DFT results

Formula & Space group & System & lab value & Method & Remark & Highest optical phonon frequency at Γ [cm^-1] \\
\hline
Hf3TiP4 & P3m1 & - & - & r2SCAN & without LO-TO splitting & 389 \\
Co-Mg compound CoMg & #221 & - & - & PBEsol & without LO-TO splitting & 309 \\
Rb$_{2}$Zn$_{2}$OSe$_{2}$ & #12 & -1% axial strain in the [100] direction & - & r2SCAN & without LO-TO splitting & 665 \\
tetragonal scheelite BiVO$_{4}$ & - & (001)-plane biaxial strain: -1% & unstrained BiVO4 (monoclinic scheelite (clinobisvanite), C2/c): highest zone-centre phonon = 826 cm⁻¹ (powder, Raman spectroscopy) & PBEsol & without LO-TO splitting & 816 \\
Ag-Bi compound Ag$_{3}$Bi & #59 & at the lattice parameters of Ag$_{3}$Sb & - & HSE06 & without LO-TO splitting & 140 \\
monoclinic NiP$_{2}$ & - & (010)-plane biaxial strain: +3% & - & PBEsol & without LO-TO splitting & 436 \\
barium lanthanum iron oxide (Ba$_{2}$LaFeO$_{6}$) & #225 & at the lattice parameters of Ba$_{2}$ScFeO$_{6}$ & - & PBEsol & without LO-TO splitting & 878 \\
Ba$_{2}$SSe & #166 & - & - & PBEsol & without LO-TO splitting & 187 \\
La-Pt compound La$_{2}$Pt & #140 & - & - & PET-OMat-S (machine-learned potential) & without LO-TO splitting & 116 \\
bismuth rhodium iodide (BiRhI$_{6}$) & #5 & -0.75% axial strain in the [100] direction & - & r2SCAN+D3(BJ) & without LO-TO splitting & 199 \\
Ag-In-Sn compound AgInSn$_{2}$ & #123 & sheared by +6.75% between the [100] and [001] axes & - & PET-OMat-S (machine-learned potential) & without LO-TO splitting & 115 \\
yttrium gallium nitride (YGa$_{3}$N$_{4}$) & #25 & - & - & BEEF-vdW & without LO-TO splitting & 653 \\